Simulation summary

crystal	symmetry	system	experiment	functional	remark	result
Ca4Zr4S11O	P1	-	-	SevenNet-l3i5 (machine-learned potential)	-	formation enthalpy -1.8 eV per atom
A-type scandium sesquioxide	-	-	Sc2O3 (Ia-3): volume 11.92 Å³/atom (diffraction)	MACE-MPA-0 (machine-learned potential)	-	cell volume per atom 11 Å³ per atom
NiFe(001) slab	Pmma	8.6-Å-thick slab	-	DFT (r2SCAN)	-	mean nearest-neighbor separation 2.431 Å; film thickness (nucleus to nucleus) 6.839 Å; minimum nearest-neighbour distance 2.412 Å
In8PSb7	P1	-	-	DFT-PBEsol	-	unit-cell parameter a 4.566 Å; b lattice parameter 7.885 Å; c lattice constant 15.75 Å
Li2Mn3NbO8	C2/m	germanium-for-manganese substitution (Ge_Mn) (site 2 of 2), site fraction 1/6	-	DFT-PBE	-	substitutional energy 1.0 eV
silicon(IV) oxide	P6_422	-	SiO2 (quartz, P3121): band gap 9.0 eV (approximate)	DFT-PBE	-	theoretical bandgap energy 5.5 eV
LaMnSi2(001) slab	Cmcm	6.0-Å-thick slab	-	r²SCAN+rVV10	doubtful: it includes the strain energy of another functional's geometry	surface energy σ 1.5 J/m^2
gamma-trisilicon tetranitride	Fd-3m	aluminum-for-silicon substitution (Al_Si) (6-fold site), site fraction 1/12	-	MACE-MPA-0 (machine-learned potential)	-	substitutional energy -0.4 eV
N-melilite La2Si3N4O3(100) slab	-	3.9-Å-thick slab	-	DFT-PBE	-	electron affinity (EA) 1.7 eV
m-hafnium(IV) oxide	-	bismuth-for-hafnium substitution (Bi_Hf), site fraction 1/8	-	DFT-PBE	-	unit-cell parameter a 5.214 Å; b lattice parameter 5.251 Å; c lattice constant 5.417 Å; doped-site bond distance d_avg, averaged over the 7 nearest neighbours 2.291 Å; ΔV/V (per-atom volumes) 3.140 %
BaSi	Cmcm	(001) surface, 10.2 Å film	-	DFT-PBE	-	total density of states (TDOS) at EF 0.660 states/eV per atom
wurtzite zinc telluride(11-20) slab	-	6.4-Å-thick slab	ZnTe (P63mc): optical gap 3.13 eV (nanostructure, 1.5 nm, (11-20) face, UV-Vis absorption)	HSE06@PBE	-	theoretical lowest direct band-gap energy E_dir 3.077 eV
Y2Sc3AlN6	C2/m	(010) surface, 14.6 Å film	-	B3LYP	-	VBM depth below vacuum 3.5 eV
GdTh2Fe9	R3m	-	-	DFT-PBEsol	-	total magnetic moment per atom 2.0 μB per atom
Ge2Sc2Se5	P-3m1	-	-	r²SCAN+rVV10	-	unit-cell parameter a 3.911 Å; c lattice constant 15.89 Å; ρ_calc 4.970 g cm⁻³; mean nearest-neighbor separation 2.709 Å; average spacing between adjacent layers 15.89 Å
ZnSnCTe(11-20) slab	R3m	5.7-Å-thick slab	-	revPBE	-	density of states within about 0.2 eV of the Fermi energy 0.363 states/eV per atom
InGaS3(11-20) slab	R3c	12.7-Å-thick slab	-	optB88-vdW	-	VBM depth below vacuum 6.8 eV
hexagonal trisodium antimonide	-	calcium-for-sodium substitution (Ca_Na) (11-fold site), site fraction 1/18	-	PET-OMat-S (machine-learned potential)	-	substitutional energy -0.4 eV
rutile titanium(IV) oxide(101) slab	P4_2/mnm	12.5-Å-thick slab	bulk TiO2 (rutile, P42/mnm): band gap 3.0 eV	DFT-PBE	-	theoretical bandgap energy 2.0 eV
beta-chromium heminitride	-	carbon-for-nitrogen substitution (C_N) (site 1 of 2), site fraction 1/9	-	DFT-PBEsol	-	density of states within about 0.4 eV of the Fermi energy 1.040 states/eV per atom
InGaO3(0001) slab	R-3	14.1-Å-thick slab	-	DFT-PBEsol	-	VBM depth below vacuum 6.2 eV
In4PSb3	Amm2	-	-	DFT (r2SCAN)	-	cell volume per atom 33 Å³ per atom
eta-MgZn2	P6_3/mmc	lithium-for-magnesium substitution (Li_Mg), doped with 8.33% lithium	-	DFT-PBE	-	density of states within about 0.4 eV of the Fermi energy 0.255 states/eV per atom
SrMg2Bi2	P-3m1	neutral native magnesium interstitial (Mg_i), supercell of 30 atoms	-	PBE+D3	-	largest single-site spin moment (m_max) 0.000 μ_B
InGaSeTe	Cm	nanosheet, 1-layer slab	-	PBE+D3(BJ)	-	mean nearest-neighbor separation 2.619 Å; vertical distance between the top and bottom atoms 5.484 Å; unit-cell parameter a 4.044 Å; b lattice parameter 6.959 Å
SrMgO2(001) slab	Pnma	5.7-Å-thick slab	-	MACE-MPA-0 (machine-learned potential)	-	surface energy σ 1.0 J/m^2
MnCuInAl(110) slab	P4mm	6.3-Å-thick slab	-	DFT-PBE	-	density of states within about 0.2 eV of the Fermi energy 0.626 states/eV per atom; largest single-site spin moment (m_max) 3.271 μ_B
TaNbN	P31m	carbon-for-nitrogen substitution (C_N) (site 1 of 2), site fraction 1/9	-	DFT (r2SCAN)	-	density of states within about 0.4 eV of the Fermi energy 0.345 states/eV per atom
Fe2CoNi(110) slab	P4/mmm	8.2-Å-thick slab	-	DFT-PBE	-	surface energy σ 1.9 J/m^2
antifluorite sodium monosulfide	Fm-3m	-	-	HSE06@PBE	-	theoretical lowest direct band-gap energy E_dir 3.391 eV
thorium diantimonide(100) slab	P4/nmm	10.9-Å-thick slab	-	r²SCAN+rVV10	doubtful: it includes the strain energy of another functional's geometry	surface energy σ 1.2 J/m^2
iron tetraboride(010) slab	Pnnm	7.9-Å-thick slab	-	PET-OMat-S (machine-learned potential)	-	surface energy σ 3.8 J/m^2